First-principles data

We ran mBJ on InGaN2 in P3m1 and found that its calculated electronic band gap is 1.30 eV. Experiment gives In0.5Ga0.5N (alloy, wurtzite, P63mc) a band gap of 1.75 eV (film, 295 K, optical absorption).
When Ca2SiO4 (C2S) in P21/c is calculated with PBE+D3(BJ), the calculated electronic band gap is 4.80 eV.